Simulation summary

With PET-OMat-S (machine-learned potential), we obtain for 2H delafossite YCuO₂ (+0.8% uniaxial strain along [0001]) a volume of 15.6 Å³ per atom. Calculations on Ga5N4P (space group Imm2) with DFT (PBEsol) yield a volume of 12.8 Å³ per atom. With r2SCAN meta-GGA, we obtain for YMoB₄ (space group P6/mmm) a volume of 10.1 Å³ per atom. Experimentally, YMoB4 (Pbam) has a volume of 10.51 Å³/atom (diffraction). Calculations on BaCaH₂O₂At₂ (space group Cm) with r2SCAN meta-GGA yield a volume of 25.7 Å³ per atom. With DFT (PBEsol), we obtain for TiSe2 (space group P21/m) a volume of 21.5 Å³ per atom. In experiments on TiSe2 (P-3m1), the volume is 21.60 Å³/atom (diffraction). Calculations on Zr2AgIn (space group Pmmm) with r2SCAN meta-GGA yield a volume of 20.8 Å³ per atom. With r2SCAN meta-GGA, we obtain for Sc₃TiSn₂N₂ (space group P3m1) a volume of 16.2 Å³ per atom. With HSE06 hybrid DFT, we obtain for OsAlO₄ (space group P2₁/c) (remark: doubtful) a volume of 9.8 Å³ per atom. With HISS, we obtain for MoRu₃Si₄ (space group R3) a volume of 13.0 Å³ per atom. With DFT-LDA, we obtain for Cs₂PbSe₂O₈ (space group R-3m) a volume of 16.8 Å³ per atom. With r2SCAN meta-GGA, we obtain for LaYMn₂Co₂P₄ (space group C222) a volume of 15.1 Å³ per atom. Calculations on CaMgGe (space group F-43m) with r2SCAN meta-GGA yield a volume of 25.7 Å³ per atom. Calculations on CsKCu2Cd2S4 (space group Cmm2) with DFT (PBEsol) yield a volume of 25.0 Å³ per atom. Calculations on Cd₂Sn₂S₃Se (space group R3m) with DFT (PBEsol) yield a volume of 22.3 Å³ per atom. With r2SCAN meta-GGA, we obtain for Sn₂SiGe₃ (space group Cm) a volume of 26.1 Å³ per atom. Calculations on cubic lithium zinc antimonide with AM05 yield a volume of 21.3 Å³ per atom. With PET-MAD-S 1.6+D3(BJ) (machine-learned potential), we obtain for In₅NP₂As₂ (space group R3m) (at 2 GPa) a volume of 23.5 Å³ per atom. Calculations on Mg₂GeO₄ (magnesium orthogermanate) (space group Fd-3m) (-1% biaxial strain in the (001) plane) with DFT-LDA yield a volume of 9.7 Å³ per atom. In the lab, unstrained Mg2GeO4 (Fd-3m) shows a volume of 10.01 Å³/atom (diffraction). Calculations on PbGe₉ (space group R3m) with r2SCAN meta-GGA yield a volume of 24.6 Å³ per atom. With DFT-LDA, we obtain for Cs₃Ag₃Sb₂ (space group R-3m) a volume of 34.2 Å³ per atom. Calculations on NiTaP₂ (space group P6₃/mmc) with r2SCAN meta-GGA yield a volume of 14.0 Å³ per atom. With DFT (PBEsol), we obtain for Zn₂SSe (space group P-4m2) (+2.4% biaxial strain in the (001) plane) a volume of 21.1 Å³ per atom. With HSE06 hybrid DFT, we obtain for Be2Zn3CdTe6 (space group P1) a volume of 27.5 Å³ per atom. Calculations on Mo2SiGe3 (space group Cm) with BEEF-vdW yield a volume of 15.0 Å³ per atom. Calculations on ZrCo₂P₂ (space group P-3m1) (+3% uniaxial strain along [11-20]) with vdW-DF3-opt2 yield a volume of 14.0 Å³ per atom. With DFT (PBEsol), we obtain for BaSrAg₂Zn₂ (space group P-3m1) a volume of 26.2 Å³ per atom. With DFT (PBEsol), we obtain for CaNb₂Ru₃ (space group P4/mmm) a volume of 16.8 Å³ per atom. With TM, we obtain for MgYScPt₂ (space group I-4m2) a volume of 20.5 Å³ per atom. Calculations on Ga₄Al₃P₇ (space group R3m) with GFN1-xTB (tight binding) yield a volume of 22.0 Å³ per atom. With MACE-MPA-0 (machine-learned potential), we obtain for Ti6PtSn2 (space group P-62m) a volume of 18.0 Å³ per atom. With r2SCAN meta-GGA, we obtain for MoAu₃ (space group P6₃/mmc) a volume of 17.1 Å³ per atom. Calculations on Pb₄CaTe₅ (space group I4/mmm) with PET-OMat-S (machine-learned potential) yield a volume of 35.0 Å³ per atom.